Computed values

| formula | symmetry | theory | remark | enthalpy of formation [eV per atom] | measured |
|---|---|---|---|---|---|
| WHf2CN2 | P3m1 | PET-MAD-S 1.6 (machine-learned potential) | - | -1.01 | - |
| AlIn2As3 | P-3m1 | DFT (LDA) | - | -0.12 | - |
| AlZrCN | R3m | revTPSS | doubtful: it includes the strain energy of another functional's geometry | -0.88 | - |
| Si3HfCN3 | P4mm | DFT (PBEsol) | doubtful | -0.46 | - |
| Al5RuTa2 | P4/mmm | LAK | doubtful: it includes the strain energy of another functional's geometry | -0.27 | - |
| defect chalcopyrite Al2HgS4 | - | DFT (LDA) | - | -0.95 | - |
| BaGa2H2 | P-3m1 | DFT (PBEsol) | - | -0.51 | - |
| TaW2Mo | Pmmm | PET-OMAD-S (machine-learned potential) | - | -0.09 | - |
| PtGa3 | Pm-3n | DFT (PBEsol) | - | -0.30 | - |
| Al2GaP2As | I-4m2 | SCAN | - | -0.59 | - |
| Al3PAs2 | P3m1 | PET-OMat-S+D3(BJ) (machine-learned potential) | - | -0.46 | - |
| PbCa3 | Pm-3m | PET-OMAD-S (machine-learned potential) | - | -0.42 | - |
| AgCu2Ni | P4/mmm | DFT (PBEsol) | - | 0.13 | - |
| BAl2PAs2 | P3m1 | SCAN | doubtful: it includes the strain energy of another functional's geometry | -0.30 | - |
| chalcopyrite AgGaSe2 | I-42d | DFT (PBEsol) | - | -0.41 | formation enthalpy -239.4 kJ/mol (298 K, EMF) |
| γ-AlTi | - | PET-OMat-S (machine-learned potential) | - | -0.41 | formation enthalpy -72.7 kJ/mol |
| Mo2GeSi | Fm-3m | DFT (PBEsol) | - | -0.06 | - |
| K4HCl3 | Pm-3m | PET-OMAD-S (machine-learned potential) | - | -1.53 | - |
| MgZn3Te4 | I-42m | DFT (PBE) | - | -0.57 | - |
| Na2HgSe2 | I4/mmm | PBEsol+D3 | doubtful: it includes the strain energy of another functional's geometry | -0.70 | - |
| NbW2C3 | P-6m2 | DFT (PBEsol) | - | -0.24 | - |
| inverse perovskite InTi3C | - | PET-OMat-S (machine-learned potential) | - | -0.57 | - |
| ZrHf2CN2 | P-3m1 | RPBE | doubtful: it includes the strain energy of another functional's geometry | -1.52 | - |
| NbHfC2 | P4/mmm | DFT (r2SCAN) | - | -0.92 | - |